First-principles data

Sn2Ge2STe3 (Cm), -1% biaxial strain in the (010) plane
functional: PET-MAD-S 1.6 (machine-learned potential)
atomic volume: 28.2 Å^3/atom

tetragonal Mo₂Rh₂Cu (I4mm)
functional: DFT-r2SCAN
atomic volume: 14.0 Å^3/atom

L12 Pd3Au (Pm-3m)
functional: DFT (LDA)
atomic volume: 14.6 Å^3/atom

tetragonal Mn₂HF (P4̄m2)
functional: DFT-PBE
atomic volume: 11.2 Å^3/atom

tetragonal MnTi₂C₂ (P4/mbm)
functional: DFT-PBE
atomic volume: 9.5 Å^3/atom

orthorhombic SnGeTe₂ (Pmn2₁), (010) biaxial strain, ε = -2.25%
functional: rVV10
atomic volume: 30.9 Å^3/atom

half-Heusler HfNiSi
functional: optB86b-vdW
atomic volume: 15.9 Å^3/atom

trigonal Sn₃SiGe₄ (P3m1)
functional: DFT-PBE
atomic volume: 27.8 Å^3/atom

Ru (Im-3m)
functional: RPBE
atomic volume: 14.4 Å^3/atom
measured: Ru (P63/mmc): volume = 13.55 Å³/atom (diffraction)

Cr2O3 (R-3c), +1.5% uniaxial strain along [11-20]
functional: CHGNet 0.3.0 (machine-learned potential)
atomic volume: 10.3 Å^3/atom
measured: unstrained Cr2O3 (R-3c): volume = 9.64 Å³/atom (diffraction)

zinc-blende InP, (001) biaxial strain, ε = +1%
functional: SCAN
atomic volume: 25.7 Å^3/atom
measured: unstrained InP (F-43m): volume = 25.03 Å³/atom (diffraction)

Cu (Fd-3m)
functional: CHGNet 0.3.0 (machine-learned potential)
atomic volume: 12.5 Å^3/atom
measured: Cu (Fm-3m): volume = 11.79 Å³/atom (293 K, diffraction)

CsCl-type TiZn
functional: DFT-PBEsol
atomic volume: 14.8 Å^3/atom

rhombohedral InSe, uniaxial strain ∥ [112̄0]: +1%
functional: PET-MAD-S 1.6+D3(BJ) (machine-learned potential)
atomic volume: 29.4 Å^3/atom

rhombohedral Ni₄PbO₈ (R3̄m)
functional: PBE+U
atomic volume: 12.9 Å^3/atom

tetragonal HgZnTe₂ (P4̄m2)
functional: DFT (LDA)
atomic volume: 30.5 Å^3/atom

cubic SrSnO3 (Pm-3m)
functional: DFT-PBE
atomic volume: 13.9 Å^3/atom
measured: SrSnO3 (Pnma): volume = 13.07 Å³/atom (diffraction)

hexagonal GaN
functional: PW91
atomic volume: 11.7 Å^3/atom
measured: volume = 11.52 Å³/atom (diffraction)

rhombohedral MgCdZn₄O₆ (R3)
functional: WC
atomic volume: 12.4 Å^3/atom

monoclinic TaSbO₅ (Pm)
functional: SevenNet-l3i5 (machine-learned potential)
remark: doubtful
atomic volume: 14.1 Å^3/atom

orthorhombic Hf₂NiCu (Amm2), (001) biaxial strain, ε = -0.5%
functional: DFT-PBEsol
atomic volume: 16.0 Å^3/atom

tetradymite-type Sb2SeTe2 (R-3m), -1.6% biaxial strain in the (0001) plane
functional: vdW-DF-C09
atomic volume: 30.4 Å^3/atom
measured: unstrained Sb2SeTe2 (R-3m): volume = 30.32 Å³/atom (302 K, diffraction)

trigonal K₂As₂SnS₆ (P3̄), uniaxial strain ∥ [112̄0]: -1.5%
functional: DFT-PBEsol
atomic volume: 25.1 Å^3/atom
measured: unstrained K2As2SnS6 (P-3): volume = 25.59 Å³/atom (293 K, diffraction)

tetragonal TmZrSb (I4/mmm), uniaxial strain ∥ [110]: +2.4%
functional: DFT-PBEsol
atomic volume: 25.2 Å^3/atom